First-principles data

BaSr$_{2}$O$_{3}$ (barium strontium oxide) (Immm) by MS0 => calculated minimum direct energy gap 2.854 eV
Cd$_{2}$Mg$_{2}$STe$_{3}$ (P3m1) by r2SCAN => calculated minimum direct energy gap 1.649 eV
HgSiSbH (P3m1) by DD-RSH-CAM => calculated minimum direct energy gap 2.450 eV
Ba$_{3}$SSe$_{2}$ (P$\bar{3}$m1) by r2SCAN => calculated minimum direct energy gap 2.594 eV
zinc oxide (F$\bar{4}$3m) by LDA => calculated minimum direct energy gap 0.708 eV; vs experiment: band gap 3.27 eV (zinc blende)
Sr$_{3}$Mg$_{2}$Cu$_{2}$As$_{4}$ (strontium magnesium copper arsenide) (P$\bar{3}$m1) by PBE0 => calculated minimum direct energy gap 1.941 eV
GaAl$_{3}$Sb$_{3}$As (Pmm2), ε$_{biax}$ = -1.5% in the (100) plane by HSE06 => calculated minimum direct energy gap 1.151 eV, strain energy 5.013 meV atom⁻¹, ⟨σ$_{∥}$⟩ (tension positive) -1.960 GPa
lithium antimonide (Pm$\bar{3}$n) by HSE06 => calculated minimum direct energy gap 0.894 eV; vs experiment: Li3Sb (Fm-3m): smallest direct gap 3.1 eV (film, optical)
CsRbSrSe$_{2}$O$_{8}$ (R3m) by LDA => calculated minimum direct energy gap 3.916 eV
MgB$_{2}$GeO$_{6}$ (R$\bar{3}$), ε$_{biax}$ = +4.5% in the (11$\bar{2}$0) plane by HISS+SOC => calculated minimum direct energy gap 7.162 eV
LiInGe$_{2}$O$_{6}$ (R3) by HSE06 => calculated minimum direct energy gap 3.755 eV
CdZn$_{3}$W$_{4}$O$_{16}$ (cadmium zinc tungsten oxide) (P2) by CAM-B3LYP => calculated minimum direct energy gap 7.567 eV
In$_{5}$GaAs$_{6}$ (indium gallium arsenide) (C222) by HSE06 => calculated minimum direct energy gap 0.505 eV
sodium cadmium phosphate (I$\bar{4}$) by GW (G₀W₀@r2SCAN) => calculated minimum direct energy gap 6.607 eV
Al$_{2}$AsPSe$_{6}$Te$_{2}$ (P1) by HSE06 => calculated minimum direct energy gap 1.315 eV
Sb$_{4}$Se$_{3}$ (Pnma) by HSE06+D3(BJ) => calculated minimum direct energy gap 1.269 eV, harmonic mean of the directional hole effective masses 0.241 m_0, G$_{H}$ 12.40 GPa, E$_{VRH}$ 30.29 GPa, Voigt-Reuss-Hill Poisson ratio ν$_{VRH}$ 0.222
CdZn$_{4}$Se$_{4}$Te (Imm2) by r2SCAN => calculated minimum direct energy gap 1.209 eV
Ga$_{3}$AlAs$_{2}$Sb$_{2}$ (Pmm2), same cell size and shape as Ga$_{3}$AlP$_{2}$Sb$_{2}$ by evGW@r2SCAN => calculated minimum direct energy gap 1.191 eV
GeSi7 (Cm), on the lattice of SnSi7 by TASK => calculated minimum direct energy gap 1.472 eV
ScAl$_{2}$N$_{3}$ (scandium aluminum nitride) (P3m1), P = 16 GPa by TASK => calculated minimum direct energy gap 4.160 eV
In$_{2}$BiSbS$_{6}$ (Pmn2$_{1}$) by TASK => calculated minimum direct energy gap 2.316 eV
AlB$_{2}$N$_{3}$ (P3m1), -0.5% strain applied along the [11$\bar{2}$0] axis by r2SCAN => calculated minimum direct energy gap 4.833 eV
Sn$_{2}$PtSSe$_{5}$ (P3m1) by r2SCAN+rVV10 => calculated minimum direct energy gap 1.155 eV
ferroelectric lithium niobate by BLYP => calculated minimum direct energy gap 3.599 eV; vs experiment: smallest direct gap 3.9 eV (single crystal, 298 K, direct transition)